Simulation summary

r2SCAN gives delafossite GaCuO2 (#166) (remark: doubtful) a direction-averaged hole mass m_h (harmonic mean) of 1.911 mₑ.
PBE gives GaAl5N6 (R3) a formation energy of -1.25 eV atom⁻¹.
PBE gives the magnesium titanium oxide MgTiO3 (#12) (+3% biaxial strain in the (001) plane) a lattice parameter a of 12.98 Å, a unit-cell parameter b of 3.145 Å, a lattice parameter c of 5.998 Å, a crystallographic density D_x of 3.393 g/cm3, an average nearest-neighbor distance of 1.918 Å and a smallest first-neighbour distance of magnesium of 1.967 Å. When unstrained MgTiO3 (R-3) is measured, the density is 3.91 g/cm³ (single crystal, synthetic crystals, specific gravity).
PBE gives the lutetium scandium tantalum oxide LuScTa2O8 (#5) (-3% biaxial strain in the (001) plane, other dimensions held) a computed band-gap energy of 3.86 eV.
rev-vdW-DF2 predicts that GeSb2Te4 (#160) (-1.5% biaxial strain in the (0001) plane) has a strain perpendicular to the (0001) plane of 1.779 %.
PBEsol predicts that intermetallic TaIrCoAl (#99) (remark: doubtful) has a ⟨v_F⟩ of 4.563 10⁵ m/s and a bare c-axis plasma frequency ω_p,c of 5.708 eV.
PBE0@PBE predicts that LiBS2 (#160) (at 8 GPa) has a computed lowest direct band-gap energy E_dir of 3.249 eV.
PET-OMat-S (machine-learned potential) gives AuAgNi2In2 (P-6m2) a softest optical mode frequency at q = 0 (negative if unstable) of -54.40 cm^-1.
PBEsol predicts that TlBPAs (#160) (-1% biaxial strain in the (11-20) plane) has a strain perpendicular to the (11-20) plane of 0.997 %.
LDA predicts that intermetallic WMo (#65) (+1.5% biaxial strain in the (010) plane) has a softest optical mode frequency at q = 0 (negative if unstable) of 128.3 cm^-1.
PBE gives the niobium tungsten chromium nitride NbWCr2N2 (#129) (-1.5% biaxial strain in the (100) plane) a V/N of 10.8 Å3/atom.
PBEsol predicts that wurtzite GaAs (-0.75% biaxial strain in the (0001) plane) has a strain perpendicular to the (0001) plane of 0.322 %.
PBEsol gives TaNb2C3 (Amm2) (on the lattice of TaNb2N3) a DOS near E_F (about ±0.2 eV) of 0.705 states/eV per atom.
PBEsol predicts that Li4MnCo3O8 (R-3m) (-2% biaxial strain in the (0001) plane) (remark: doubtful: the average over energy may be far from the value at the Fermi level itself, and can even change the other way) has a spin polarisation in the vicinity of the Fermi level of -65.13 %.
PBEsol predicts that Mg2PI (#156) has a crystallographic density D_x of 2.888 g/cm3, an average nearest-neighbor distance of 2.544 Å, a lattice parameter a of 4.308 Å, a lattice parameter c of 7.388 Å and a mean first-shell distance ⟨R⟩ for the Mg site of 2.465 Å.
r2SCAN gives Sn5SiC6 (#157) a V/N of 15.0 Å3/atom.
HSEsol gives the lead cadmium telluride Pb5CdTe6 (#12) (+4.5% uniaxial strain along [010], other dimensions held) a computed band-gap energy of 1.06 eV.
PBE gives the zirconium iron cobalt silicide Zr18FeCo4Si4 (#6) a V/N of 19.1 Å3/atom.
PBE+D3(BJ) gives wurtzite MgTe (at 1 GPa) a V/N of 32.1 Å3/atom. Experiment gives MgTe (P63mc) at ambient pressure a volume of 33.00 Å³/atom (diffraction).
r2SCAN gives ferroelectric TaLiO3 a computed band-gap energy of 4.36 eV. When TaLiO3 (R3c) is measured, the band gap is 4.8 eV (powder, UV-vis diffuse reflectance).
PBE gives Ti3CN2 (P-3m1) (remark: doubtful: the k-mesh, or the interpolation on it, may be too coarse) a DOS near E_F (about ±0.2 eV) of 0.393 states/eV per atom.
mBJ predicts that the magnesium cadmium zinc sulfide MgCd2ZnS4 (#156) (+2% uniaxial strain along [1-100]) has an effective mass of electrons of 0.29 mₑ.
PBEsol predicts that defect chalcopyrite Ga2ZnS4 (+2% biaxial strain in the (001) plane, other dimensions held) has an effective mass of electrons of 0.21 mₑ.
GLLB-SC predicts that theta-Al2O3 has a computed band-gap energy of 8.03 eV. When it is measured, the band gap is 7.4 eV (θ).